First-principles data

Compound; Symmetry; Case; Functional; Remark; Result; experimental value
ZnSi; R-3m; using the ZnAl cell parameters; BEEF-vdW; doubtful; average Fermi velocity 10.58 10⁵ m/s; -
silicon disulfide; Pna2_1; -; SCAN+rVV10; -; average volume per atom 21 Å^3/atom; SiS2 (I-42d): volume = 21.34 Å³/atom (diffraction)
ZnCo3Ge2; P6/mmm; -; r²SCAN; -; formation energy 0.0 eV/atom; -
Sc2MgSi2; P4/mbm; -; GGA-PBEsol; -; "lowest zone-center optical phonon frequency (negative if imaginary) 158.2 cm^-1; basal-plane resistivity due to electron-phonon scattering at 300 K 41.92 μΩ cm; c-axis electron-phonon resistivity at 300 K 30.56 μΩ cm; electron-phonon coupling strength λ 0.238; electron mean free path at 300 K 7.981 nm"; -
ordered In0.25Al0.75N; Pmm2; -; LDA; -; average volume per atom 11 Å^3/atom; -
Sc6NiPd2Zn3; Cmmm; -; PET-OMat-S (machine-learned potential); -; incompressibility 86 GPa; -
PdAgZn; I4mm; -; r²SCAN; doubtful; "unit-cell edge length a 2.930 angstrom; c 10.59 angstrom; average Ag-site bond length (12 nearest neighbors) 2.845 angstrom"; -
CsCl-type H4NF; -; [110]–[001] shear strain: +4.5%; r²SCAN; without LO-TO splitting; highest-frequency Γ mode without LO–TO splitting 3218 cm^-1; unstrained H4NF (P63mc): highest zone-centre phonon = 2876 cm⁻¹ (powder, Raman spectroscopy)